DFT results

As measured, RbFe2S3 (Cmcm) has a = 9.22, b = 11.243, c = 5.445 Å (diffraction, on the paper's own axes). GGA-PBE predicts that RbFe2S3 (space group Cmcm, #63) ([100] axis strained uniaxially by +1.6%) has a lattice constant a of 9.324 Å, a lattice constant b of 11.48 Å, a lattice constant c of 5.169 Å, a density of 3.523 g/cm³, a mean distance to the nearest neighbour of 2.364 Å and a shortest distance from S to its first shell of neighbours of 2.134 Å.

GGA-PBEsol gives HfMoN2 (space group P-6m2) a density of states within about 0.2 eV of the Fermi level of 0.277 states/eV per atom and a mean Fermi velocity of 2.505 10⁵ m/s.

GGA-PBE gives Al2S3 (space group R-3c) (+1.5% biaxial strain in the (0001) plane) a strain normal to the (0001) plane of -0.853 %.

r2SCAN+D3(BJ) predicts that Sb3B5N8 (space group P3m1, #156) has a volume of 11.7 Å³ per atom.

PET-OMat-S (machine-learned potential) gives Pt2PdTiSi4 (space group Pm, #6) an energy of formation of -0.57 eV per atom.

GGA-PBE predicts that Ba2PbSnSe6 (space group P4/mmm, #123) has a calculated band gap of 0.00 eV.

PET-OMat-S (machine-learned potential) predicts that GaInN2 (space group R3m) has a volume of 13.9 Å³ per atom.

optB88-vdW predicts that ScAl3C3 (space group P63/mmc, #194) (remark: doubtful: it includes the strain energy of another functional's geometry) has an energy of formation of -0.54 eV per atom.

GGA-PBEsol gives MgLi2 (space group Fd-3m, #227) ((001)-plane biaxial strain: -1%) a density of states within about 0.2 eV of the Fermi level of 0.524 states/eV per atom, an energy relative to the unstrained cell of 0.638 meV/atom and a mean in-plane stress, positive in tension of -0.423 GPa.

GGA-PBEsol gives Hf5ZrN6 (space group P-6m2) (-2% biaxial strain in the (0001) plane) a volume of 11.2 Å³ per atom.

HSE06 hybrid DFT gives 3R-LaCuO2 a calculated band gap of 3.91 eV.

GGA-PBE gives Ge3SiO8 (space group P2, #3) a shortest distance from Si to its first shell of neighbours of 1.795 Å and a longest distance from Si to its first shell of neighbours of 1.861 Å.